Li2BaCaAs2 [#164] by r2SCAN+SOC -> formation energy -1.2 eV per atom
AgTl4AlSe8 [#111], constrained to the AgIn4AlSe8 lattice by hybrid DFT (HSE06) -> theoretical band gap 0.7 eV
Cs2TaNbO6 [Imm2] by MACE-MPA-0 (machine-learned potential) -> volume 20 Å³ per atom
In3N2 [#12] by SCAN+rVV10 -> density of states within about 0.4 eV of the Fermi level 0.118 states/eV per atom
W2GaC [#194], P = 3 GPa by DFT (r2SCAN) (remark: without LO-TO splitting) -> highest zone-center phonon 635 cm⁻¹
HfSc3Co2 [#42] by DFT (PBEsol) -> volume 18 Å³ per atom
La3ZnIn2 [P4/mmm] by hybrid DFT (HSE06) (remark: without LO-TO splitting) -> highest zone-center phonon 116 cm⁻¹
Ti6Nb2PdPt3 [#107] by DFT (PBEsol) -> volume 16 Å³ per atom
CsNaTeBr4Cl2 [C2] by AM05 (remark: doubtful: it includes the strain energy of another functional's geometry) -> formation energy -1.1 eV per atom
Ba2MgS2Br2 [#139], under biaxial strain of +2% in the (100) plane by DFT (r2SCAN) -> lowest optical phonon at the zone centre (negative if imaginary) 48.06 cm⁻¹, mean electronic relative permittivity 3.897, long-wavelength refractive index (mean over directions) 1.974
NbPt3 [Pm-3m] by AM05 -> density of states within about 0.4 eV of the Fermi level 1.139 states/eV per atom
Zr2TiCo6Sn3 [#71] by rVV10 -> magnetic moment 0.5 μB per atom
FeCo2Ga [#225], uniaxially strained by +1.5% along [111] by DFT (r2SCAN) -> density of states within about 0.2 eV of the Fermi level 0.421 states/eV per atom, mean Fermi velocity 4.712 10⁵ m/s, spin polarisation near the Fermi level -12.53 %, largest spin moment on one atom 2.970 μB, energy relative to the unstrained cell 2.727 meV/atom, uniaxial stress, positive in tension 4.913 GPa
Bi4Te3O4 [#38] by optB86b-vdW -> density of states within about 0.4 eV of the Fermi level 0.189 states/eV per atom
BeCd2Zn2Se5 [Imm2] by DFT (r2SCAN) -> lowest optical phonon at the zone centre (negative if imaginary) 36.67 cm⁻¹, mean electronic relative permittivity 6.339, long-wavelength refractive index (mean over directions) 2.518
Sc3Sn [#194] by DFT (r2SCAN) -> density 4.618 g/cm³, mean distance to the nearest neighbour 3.142 Å, lattice constant a 6.417 Å, lattice constant c 5.113 Å, mean distance from the Sc site to its 12 nearest neighbours 3.186 Å
YSc2AlN4 [#65] by PET-OMat-S (machine-learned potential) -> lowest optical phonon at the zone centre (negative if imaginary) 117.4 cm⁻¹
Ca3Tl3SeS2Cl3 [Cm], -1% uniaxial strain along [100] by rVV10 (remark: without LO-TO splitting) -> highest zone-center phonon 245 cm⁻¹
TaZrSi4 [#8] by rMS-RPBEl -> density of states within about 0.2 eV of the Fermi level 0.456 states/eV per atom
Fe3Mo3Pt2 [#155] by DFT (r2SCAN) (remark: doubtful: it relaxed to a cell whose proportions differ from the given one's by over 8%) -> lowest optical phonon at the zone centre (negative if imaginary) 81.89 cm⁻¹
InAlO3 [#160], [11-20] axis strained by +1.5%, remaining dimensions unchanged by PBEsol+D3(BJ) -> theoretical smallest direct gap 2.234 eV
BaScPt2Zn [#119] by DFT (LDA) (remark: doubtful: it includes the strain energy of another functional's geometry) -> formation energy -0.8 eV per atom
H4MgCdO4 [#1] by AFQMC -> cohesive energy 3.834 eV/atom
Al2ZrO5 [Cmcm] by DFT (PBEsol) -> volume 11 Å³ per atom
GaAl2As3 [P3m1], +0.8% biaxial strain in the (11-20) plane by DFT (PBEsol) (remark: without LO-TO splitting) -> highest zone-center phonon 364 cm⁻¹
Pb5SnS2Te4 [Pm], -1.2% biaxial strain in the (100) plane by PET-OMAD-S (machine-learned potential) (remark: without LO-TO splitting) -> highest zone-center phonon 174 cm⁻¹
SnPb3Ge8 [#8] by DFT (PBEsol) -> mean distance from Sn to its 4 nearest neighbours 2.783 Å, mean distance from Pb to its 4 nearest neighbours 2.836 Å
Fe3Al [Fm-3m], +2.4% biaxial strain in the (111) plane by PET-OMat-S (machine-learned potential) (remark: without LO-TO splitting) -> highest zone-center phonon 353 cm⁻¹
PNO [#24] by SCAN -> theoretical band gap 5.8 eV
2H-NbSe2 by vdW-DF-cx -> volume 22 Å³ per atom; vs lab value: volume 21.44 Å³/atom (diffraction)
Y3PdIn2 [P-3m1] by OFR2 -> formation energy -0.6 eV per atom
Zn3Y2Mn [P4/mmm] by HISS (remark: doubtful) -> volume 21 Å³ per atom